Simulation summary

When a rhenium substitutional on manganese (Re_Mn) in Cu4 Mn1 Pd1 [No. 216] (on 1 of 4 sublattice sites) is calculated with LDA, the density of states within about 0.4 eV of the Fermi level is 0.516 states/eV per atom, the spin polarisation near the Fermi level is -16.31 %, the net spin moment of the cell is 12.7 μB and the largest spin moment on one atom is 3.714 μB.
We ran PBEsol on Cl1 N2 Sr2 [No. 15] and found that its density of states within about 0.2 eV of the Fermi level is 0.421 states/eV per atom, its shear modulus (Hill average) is 25.06 GPa, its Young's modulus (Hill average) is 64.09 GPa, its Poisson's ratio (Hill average) is 0.279, its longitudinal speed of sound in a polycrystal is 4.454 km/s and its transverse speed of sound in a polycrystal is 2.466 km/s.
We ran PBEsol+SOC on Fe1 Pt1 [No. 12] and found that its net magnetic moment is 1.57 μB/atom. In experiments on Fe1 Pt1 (P4/mmm), the net moment is 1.7 μB/atom.
When ordered In0.25Al0.75P0.75Sb0.25 [No. 160] is calculated with PBEsol (remark: without LO-TO splitting), the highest zone-center phonon frequency is 435 cm-1.
We ran r2SCAN on a neutral copper vacancy defect (v_Cu) in Cs1 Cu4 Se3 [No. 123] (32-atom cell, chemical potentials of the pure elements) and found that its formation energy is 0.20 eV.
We ran PBEsol+SOC on a (10-11) thin film of Co2 Ni2 Pt1 (around 9 Å in thickness, indices relative to the ordered structure's axes) and found that its calculated band gap is 0.00 eV.
When a neutral aluminum antisite on the rhodium site (Al_Rh) in Al3 Hf2 Ni1 Rh2 Ti1 [No. 38] (27-atom cell, chemical potentials of the pure elements) is calculated with mBEEF (remark: doubtful: it includes the strain energy of another functional's geometry), the formation energy is 1.49 eV.
We ran PBEsol on Ga1 Ir2 Ti1 [No. 139] and found that its formation energy is -0.79 eV/atom.
When a neutral niobium vacancy defect (v_Nb) (site 4 of 5) in ordered Ta0.125Nb0.875P [No. 38] (32-atom cell, chemical potentials of the pure elements) is calculated with r2SCAN, the formation energy is 4.69 eV.
We ran HSE06 on a neutral titanium vacancy defect (v_Ti) (site 1 of 3) in O1 Ti5 [No. 15] (36-atom supercell, Ti-rich conditions) (remark: doubtful: it includes the strain energy of another functional's geometry) and found that its formation energy is 2.88 eV.
We ran MS-PBEl on a Ta1 Ti8(110) slab [No. 139] (thickness t = 12.2 Å) and found that its density of states within about 0.2 eV of the Fermi level is 1.904 states/eV per atom.
We ran PBEsol on a gallium substitutional on mercury (Ga_Hg) in Hg1 O2 Rb2 [No. 139] (on 1 of 9 sublattice sites) and found that its net spin moment of the cell is 1 μB and its largest spin moment on one atom is 0.122 μB.